Simulation summary

* B2 FeAl: PBEsol magnetic moment 0.36 μB/atom
* Zr6PtAg (space group Pm-3, #200): HISS density of states within about 0.2 eV of the Fermi level 0.472 states/eV per atom
* Cs2Ag2TiSe4 (space group C222): HSE06 (remark: doubtful: it includes the strain energy of another functional's geometry) formation energy -1.09 eV/atom
* NbVW2 (space group P4/mmm, #123): HSE06 lowest optical phonon at the zone centre (negative if imaginary) 102.5 cm⁻¹
* ScPtPd2 (space group P4/mmm, #123), at 10 GPa: AM05 calculated band gap 0.00 eV
* ZnTl2Se4 (space group I-4, #82): LDA formation energy -0.29 eV/atom
* Zr2NiSn (space group P21/m, #11): BLYP (remark: doubtful: it includes the strain energy of another functional's geometry) formation energy -0.35 eV/atom
* Sc2Zr2Au (space group I4/mmm, #139): r2SCAN calculated band gap 0.00 eV
* Bi2SeO6 (space group Ccce, #68): PBEsol formation energy -1.08 eV/atom
* ordered TiMoSe2.5Te1.5 (space group P3m1, #156), +3% biaxial strain in the (0001) plane: r2SCAN+rVV10 lowest optical phonon at the zone centre (negative if imaginary) 13.43 cm⁻¹
* ScAgS2 (space group P3m1, #156): PBEsol formation energy -1.24 eV/atom
* Ca2TlIO6 (space group R3, #146): PBEsol volume 15.3 Å³/atom
* BaMn2Bi2 (space group I4/mmm, #139), at 0.5 GPa: PBEsol density of states within about 0.2 eV of the Fermi level 0.134 states/eV per atom, largest spin moment on one atom 3.800 μB [experiment: BaMn2Bi2 (ThCr2Si2-type, I4/mmm) at ambient pressure: ordered moment = 3.83 μB (single crystal, for Mn, 4 K, single-crystal neutron diffraction)]
* HfMo2Si2C5 (space group R3m, #160): PET-OMat-S (machine-learned potential) volume 12.6 Å³/atom
* HfTiO4 (space group I41md): OFR2 (remark: doubtful: it includes the strain energy of another functional's geometry) formation energy -3.40 eV/atom [experiment: HfTiO4 (orthorhombic alpha-PbO2 type, disordered, Pbcn): formation enthalpy = -2034 kJ/mol (powder, 298 K, oxide-melt solution calorimetry with tabulated oxide enthalpies)]
* Pt3In2S2 (space group R-3m, #166), on the lattice of Rh3In2S2: r2SCAN resistivity at 300 K 66.2 μΩ cm
* AlBr2 (space group C2/m, #12): DD-RSH-CAM calculated smallest direct gap 6.030 eV
* Cs2ZrCl6 (space group P-3m1, #164), +1% uniaxial strain along [1-100]: PET-OMAD-S (machine-learned potential) volume 30.2 Å³/atom [experiment: unstrained Cs2ZrCl6 (Fm-3m): volume = 31.31 Å³/atom (diffraction)]
* arsenopyrite-type RuSbS: r2SCAN density 7.627 g/cm³, mean distance to the nearest neighbour 2.413 Å, lattice constant a 6.219 Å, lattice constant b 6.159 Å, lattice constant c 6.232 Å, β of the conventional cell 111.6 ° [experiment: density = 7.76 g/cm³ (arsenopyrite type, 298 K, X-ray density)]
* α-cristobalite GeO2, -1.5% biaxial strain in the (100) plane, other dimensions held: r2SCAN static dielectric constant 5.5 [experiment: unstrained GeO2 (P42/mnm): static permittivity = 14.5 (single crystal, in the basal plane, infrared reflectance)]
* Pt2AuCu2 (space group C2/m, #12): PBEsol density of states within about 0.4 eV of the Fermi level 0.673 states/eV per atom, shear modulus (Hill average) 49.08 GPa, Young's modulus (Hill average) 136.7 GPa, highest zone-centre vibration of the computed cell 200.1 cm⁻¹, Poisson's ratio (Hill average) 0.393, longitudinal speed of sound in a polycrystal 4.062 km/s
* Ca2Bi2O7 (space group C2/m, #12): HSE06 calculated band gap 2.58 eV
* InAl3Sb2As2 (space group P3m1): PET-MAD-S 1.6 (machine-learned potential) elastic constant C44 24.89 GPa, Poisson's ratio (Hill average) 0.282, Vickers hardness (empirical estimate) 4.407 GPa, longitudinal speed of sound in a polycrystal 4.635 km/s, transverse speed of sound in a polycrystal 2.555 km/s, elastic Debye temperature 281.4 K
* 4H hexagonal Ag, +2% biaxial strain in the (0001) plane, other dimensions held: PET-OMAD-S (machine-learned potential) energy relative to the unstrained cell 9.305 meV/atom, mean in-plane stress, positive in tension 4.554 GPa